Computed values

Sc5BiTe4 (space group Immm) was studied in PET-MAD-S 1.6 (machine-learned potential), where its shear modulus (VRH average) equals 32.55 GPa, its polycrystalline Young's modulus (Hill) equals 83.49 GPa, its isotropic Poisson ratio (VRH) equals 0.282, its polycrystalline longitudinal sound velocity equals 4.200 km s⁻¹, its transverse wave speed cT in a polycrystalline solid equals 2.312 km s⁻¹ and its θD from the mean sound velocity equals 259.8 K.
Within optB88-vdW, rammelsbergite (nickel diarsenide) (ε_biax = +2.25% in the (001) plane, all other strains zero) is found to have a near-Fermi-level density of states (DOS, window half-width ≈ 0.2 eV) of 0.425 states/eV per atom.
the Lu-Co-Zn compound Lu3Co2Zn (space group P4/mmm, no. 123) was studied in PET-OMat-S (machine-learned potential), where its incompressibility equals 74 GPa.
Within GGA-PBEsol, the Nb-W-Mo compound Nb4W3Mo2 (space group P-3m1, no. 164) is found to have a heat of formation of -0.09 eV per atom.
MoAl2 (space group I4/mmm) (on the lattice of CoAl2) was studied in HISS (remark: doubtful: differences from other cells or methods may come from unequal k-meshes, smearings or other settings), where its elastic modulus C11 equals 192.7 GPa, its elastic modulus C12 equals 523.6 GPa, its elastic modulus C13 equals 285.8 GPa, its elastic modulus C33 equals 467.2 GPa and its elastic modulus C44 equals 138.7 GPa.
C6H11NS5 (space group P1, no. 1) was studied in r²SCAN+rVV10, where its calculated lowest direct bandgap equals 2.333 eV.
Within HSE, Mg2PN3 (space group Cmc21, no. 36) (uniaxial strain ε = -2.4% along [010]) is found to have a lattice constant a of 9.755 Å, a cell length b of 5.506 Å, a c of 4.743 Å, a mass density of 3.171 g cm⁻³, an average nearest-neighbor distance ⟨dNN⟩ of 1.766 Å and a min. P–1NN distance of 1.607 Å. Experiment gives Mg2PN3 (Cmc21) a = 9.705 Å (powder X-ray diffraction, on the paper's own axes).
B3 beryllium monosulfide (-2% (001) biaxial strain) was studied in r²SCAN, where its volume equals 14.1 Å³ per atom.
Within DFT-LDA, ordered Cd0.25Zn0.75O (space group Cm, no. 8) is found to have a calculated band-gap energy of 0.26 eV. Experimentally, Cd0.25Zn0.75O (alloy, P63mc) has a band gap of 2.46 eV (film, near-band-edge luminescence).
Within PET-OMat-S (machine-learned potential), BaBiSeS (space group R3m) is found to have a heat of formation of -1.00 eV per atom.
Within HSE, Ba2SnTe5 (space group Cm) (remark: doubtful: it includes the strain energy of another functional's geometry) is found to have a heat of formation of -1.04 eV per atom.
YTaN2O (space group C2/m) was studied in DFT-LDA (remark: doubtful: it includes the strain energy of another functional's geometry), where its heat of formation equals -2.27 eV per atom.
Within r²SCAN, half-Heusler MgCuSb (space group F-43m) (+3% biaxial strain in the (001) plane) is found to have a near-Fermi-level density of states (DOS, window half-width ≈ 0.2 eV) of 0.110 states/eV per atom, an energy difference ΔE with respect to the unstrained lattice of 12.29 meV atom⁻¹ and a mean in-plane stress σ∥ (positive = tensile) of 3.241 GPa.
ordered Cd0.8Zn0.2S (space group I-4m2, no. 119) was studied in WC, where its me* equals 0.13 m0.
Within MACE-MPA-0 (machine-learned potential), the strontium zinc yttrium telluride SrZn2YTe4 (space group P2/m, no. 10) is found to have a heat of formation of -0.85 eV per atom.
the europium copper hydride Eu2CuH6 (space group P-3m1, no. 164) was studied in PBEsol+U+SOC, where its near-Fermi-level density of states (DOS, window half-width ≈ 0.2 eV) equals 0.221 states/eV per atom, its maximum spin magnetic moment on a single atom equals 6.624 μB and its maximum absolute m_orb over all atomic sites equals 0.093 μB.